1. HfPdGa<sub>2</sub> (P4/mmm): SCAN DOS near E<sub>F</sub> (about ±0.2 eV) 0.392 states/eV per atom, average v<sub>F</sub> 7.074 10⁵ m/s
2. Sc<sub>3</sub>HfAl<sub>2</sub>C<sub>2</sub> (P3m1): LAK average volume per atom 17.6 A^3/atom
3. Hf<sub>3</sub>Si<sub>4</sub>C<sub>7</sub> (R3m): r2SCAN ΔE<sub>f</sub> -0.20 eV per atom
4. Cu<sub>2</sub>HgPbS<sub>2</sub>Te<sub>2</sub> (Fmm2): LDA ΔE<sub>f</sub> -0.17 eV per atom
5. Sr<sub>2</sub>Sc (I4/mmm): LDA v<sub>L</sub> (polycrystal) 3.545 km/s, polycrystalline shear wave velocity 1.997 km/s, θ<sub>D</sub>^el 200.4 K
6. W<sub>4</sub>SiC<sub>3</sub> (Fmm2): PET-MAD-S 1.6 (machine-learned potential) incompressibility 321 GPa
7. ordered GaP<sub>0.4</sub>As<sub>0.4</sub>Sb<sub>0.2</sub> (Imm2): r²SCAN+D4 electron band mass 0.07 m_0
8. Cu<sub>2</sub>CdPbS<sub>2</sub>Se<sub>2</sub> (C2): r2SCAN DOS near E<sub>F</sub> (about ±0.2 eV) 0.218 states/eV per atom
9. LiAsF<sub>6</sub> (lithium hexafluoroarsenate) (Fm-3m), using the LiPF<sub>6</sub> cell parameters: DD-PBE0 calculated VBM–CBM gap 13.06 eV
10. ordered K<sub>0.5</sub>Na<sub>0.5</sub>SbO<sub>2</sub> (C2): r2SCAN ΔE<sub>f</sub> -1.62 eV per atom
11. GaB<sub>2</sub>P<sub>2</sub>Sb (P3m1): HSE06 (remark: doubtful: it includes the strain energy of another functional's geometry) ΔE<sub>f</sub> -0.01 eV per atom
12. RbCl<sub>2</sub> (I4/mmm): r²SCAN+D4 (remark: without LO-TO splitting) top zone-centre optical mode 353 cm⁻¹
13. CuC2N3 (Cmcm), -2% biaxial strain in the (001) plane: r²SCAN+D3(BJ) average volume per atom 12.4 A^3/atom
14. monoclinic BaBiO3 (C2/m), +2% biaxial strain in the (001) plane, other dimensions held: r2SCAN E<sub>strained</sub> − E<sub>unstrained</sub> 10.53 meV per atom, ⟨σ<sub>∥</sub>⟩ (tension positive) 4.832 GPa
15. PdPt3Zn4 (P4/mmm), on the lattice of PdAu3Zn4: HISS DOS near E<sub>F</sub> (about ±0.2 eV) 0.374 states/eV per atom
16. titania-B, uniaxial strain ∥ [001]: +1.5%: r2SCAN length of lattice vector a 12.15 Å, lattice constant b 3.722 Å, unit cell dimension c 6.658 Å, volumetric mass density 3.696 g/cm^3, mean nearest-neighbor separation 1.850 Å, minimum first-shell distance around O 1.768 Å [expt.: TiO2 (C2/m): a = 12.197, b = 3.754, c = 6.535 Å (on the paper's own axes); unstrained TiO2 (TiO2(B), monoclinic, C2/m): density 3.73 g/cm³]